Q: What does SevenNet-l3i5+D3(BJ) (machine-learned potential) give for Cd2SSe (space group R3m) (-3% biaxial strain in the (0001) plane) (remark: without LO-TO splitting)?
A: The highest-frequency Γ mode without LO–TO splitting is 274 1/cm.

Task: estimate the SevenNet-l3i5 (machine-learned potential) result for monoclinic gallium aluminum nitride (GaAl2N3) (space group Cm) (uniaxial strain ε = -2.4% along [100]).
Answer: average volume per atom 10.8 Å³/atom

Q: What does LDA give for orthorhombic hafnium molybdenum silicide (HfMoSi) (space group Pnma) (biaxially strained by +4.5% in the (001) plane, cell otherwise fixed) (remark: doubtful: the average over energy may be far from the value at the Fermi level itself, and can even change the other way)?
A: The average DOS within approximately ±0.4 eV of the Fermi level is 0.476 states/eV per atom.

Measurements on Ni4B3 (orthorhombic, Pnma) find a formation enthalpy of -179.1 kJ/mol, or -0.2652 eV/atom (298 K).
Q: What does SevenNet-0 (machine-learned potential) give for Ni4B3 (space group C2/c)?
A: The heat of formation is -0.30 eV per atom.

Task: estimate the PET-OMAD-S+D3(BJ) (machine-learned potential) result for trigonal Ga2TeSe (space group P-3m1) (remark: without LO-TO splitting).
Answer: highest-frequency Γ mode without LO–TO splitting 295 1/cm

Experiment gives Th5Sn3 (P63/mcm) a formation enthalpy of -510.4 kJ/mol (298 K, direct synthesis calorimetry).
Task: estimate the PET-OMat-S (machine-learned potential) result for Th5Sn3 (space group P63/mcm).
Answer: heat of formation -0.48 eV per atom

As measured, PtZr (Cmcm) has a formation enthalpy of -190 kJ/mol.
Q: What does revPBE give for PtZr (space group Pm-3m)?
A: The heat of formation is -0.93 eV per atom.

Task: estimate the LDA result for Ba2Bi2Se5 (space group P-3m1).
Answer: hole effective mass (harmonic mean over directions) 0.430 m_0

Q: What does PBEsol give for orthorhombic ZrGe2 (zirconium digermanide) (space group Fddd)?
A: The D_calc is 7.444 g/cc, the average nearest-neighbor distance is 2.720 Å, the length of lattice vector a is 5.219 Å, the unit-cell edge length b is 8.869 Å, the lattice constant c is 9.118 Å and the Zr-site bond length averaged over the 10 nearest neighbours is 2.886 Å.

Q: What does PBE give for orthorhombic Pb2ZrTiO6 (PZT 50/50) (space group Pmm2) (+2% equibiaxial strain in (010))?
A: The length of lattice vector a is 4.102 Å, the unit-cell edge length b is 7.865 Å, the lattice constant c is 4.557 Å, the D_calc is 7.335 g/cc, the average nearest-neighbor distance is 2.036 Å and the smallest first-neighbour distance of lead is 2.460 Å.

Task: estimate the PBEsol result for RePtSb (space group F-43m) (on the lattice of MnPtSb).
Answer: lowest optical phonon frequency at Γ (imaginary shown as negative) 110.7 1/cm

Q: What does PBE give for Hg2Zn5S6Se (space group R3m) (-2.25% biaxial strain in the (0001) plane)?
A: The total energy per atom referenced to zero strain is 8.391 meV per atom and the mean in-plane stress (negative in compression) is -2.624 GPa.